NaMgPd$_2$ [P4/mmm, tetragonal] was studied in r2SCAN, where its formation energy equals -0.4 eV atom⁻¹.
Within r2SCAN+rVV10, half-Heusler hafnium nickel tin is found to have a formation energy of -0.7 eV atom⁻¹.
Within r2SCAN, Bi$_2$TaO$_4$(AsO$_4$) [I$\bar{4}$, tetragonal] is found to have a formation energy of -1.9 eV atom⁻¹.
Within r2SCAN+rVV10, HgInSb [P6$_3$/mmc, hexagonal] is found to have a formation energy of 0.1 eV atom⁻¹.
Within r2SCAN, Ca$_5$La$_4$Pd$_6$ [R3, rhombohedral] is found to have a formation energy of -0.7 eV atom⁻¹.
platinum diarsenide [Pa$\bar{3}$, cubic] was studied in r2SCAN, where its formation energy equals -0.6 eV atom⁻¹. In experiments on it, the formation enthalpy is -175.7 kJ/mol (powder, 298 K, torsion effusion decomposition pressures).
Zr2NH [P3m1] was studied in r2SCAN, where its formation energy equals -1.3 eV atom⁻¹.
wolframite-type MgWO4 [P2/c] was studied in r2SCAN+rVV10, where its formation energy equals -2.7 eV atom⁻¹. When MgWO4 (P2/c) is measured, the formation enthalpy is -1517 kJ/mol (298 K, Kubaschewski's thermochemical tables).
Within r2SCAN, LiReOs$_4$Ir$_2$ [P$\bar{6}$m2, hexagonal] is found to have a formation energy of 0.0 eV atom⁻¹.
Within r2SCAN, RhCuH2 [R-3m] is found to have a formation energy of 0.0 eV atom⁻¹.
Li2NH [P21/m] was studied in r2SCAN, where its formation energy equals -0.6 eV atom⁻¹. Experimentally, Li2NH (cubic) has a formation enthalpy of -221 kJ/mol, or -0.573 eV/atom (298 K).
Within r2SCAN+rVV10, half-Heusler HfCoBi is found to have a formation energy of -0.3 eV atom⁻¹.
Within r2SCAN, KHgSb [P4/nmm, tetragonal] is found to have a formation energy of -0.4 eV atom⁻¹.
Within PBE, Li$_2$Zn$_3$Si [P6$_3$/mmc, hexagonal] is found to have a formation energy of -0.2 eV atom⁻¹.
Within r2SCAN, Cs$_2$AgBAs$_2$ [C2/m, monoclinic] is found to have a formation energy of -0.3 eV atom⁻¹.
PtHf$_2$Se$_4$S$_2$ [P3m1, trigonal] was studied in r2SCAN+D4, where its formation energy equals -1.3 eV atom⁻¹.
Within r2SCAN+rVV10, Cs$_3$ZnH$_5$ [I4/mcm, tetragonal] is found to have a formation energy of -0.4 eV atom⁻¹.
Within r2SCAN, Pt$_3$HgZn$_2$ [P4/mmm, tetragonal] is found to have a formation energy of -0.4 eV atom⁻¹.
NaBa$_3$Ir$_4$ [P6$_3$/mmc, hexagonal] was studied in r2SCAN+rVV10, where its formation energy equals -0.1 eV atom⁻¹.
Within r2SCAN+rVV10, LiBe$_2$F$_5$ [Ccc2, orthorhombic] is found to have a formation energy of -3.4 eV atom⁻¹.
LiPt$_3$Hg$_2$H [P4/mmm, tetragonal] was studied in r2SCAN, where its formation energy equals -0.2 eV atom⁻¹.
Within r2SCAN+rVV10, Na$_2$CaSnTe$_4$ [I$\bar{4}$2m, tetragonal] is found to have a formation energy of -0.9 eV atom⁻¹.
RbNbMoO$_6$ [R3m, rhombohedral] was studied in r2SCAN, where its formation energy equals -2.4 eV atom⁻¹.
CuPaCl$_6$ [P1, triclinic] (non-spin-polarized) was studied in r2SCAN, where its formation energy equals -1.8 eV atom⁻¹.
sulfur trioxide [P2$_1$/c, monoclinic] was studied in r2SCAN+D4, where its formation energy equals -1.1 eV atom⁻¹. As measured, SO3 (P21/c) has a formation enthalpy of -1.178 eV/atom (β, 298 K).
CaCuN [Pnma, orthorhombic] was studied in r2SCAN, where its formation energy equals -0.4 eV atom⁻¹.
tellurium dioxide [Pbcn, orthorhombic] was studied in PBE, where its formation energy equals -1.0 eV atom⁻¹. In the lab, TeO2 (P41212) shows a formation enthalpy of -77.69 kcal/mol, or -1.123 eV/atom (298 K).
Within r2SCAN+rVV10, Li$_7$Pt$_4$Bi$_4$ [P$\bar{4}$3m, cubic] is found to have a formation energy of -0.5 eV atom⁻¹.
Within r2SCAN, Tm4Ni2InGe4 [C2/m] is found to have a formation energy of -0.9 eV atom⁻¹.
Within PBEsol, CaRhSi$_2$ [P2$_1$/m, monoclinic] is found to have a formation energy of -0.8 eV atom⁻¹.
Within r2SCAN+rVV10, BaPt$_2$Cd$_2$ [I4/mmm, tetragonal] is found to have a formation energy of -0.6 eV atom⁻¹.
Mg$_2$TaN$_3$ [Immm, orthorhombic] was studied in r2SCAN, where its formation energy equals -1.3 eV atom⁻¹.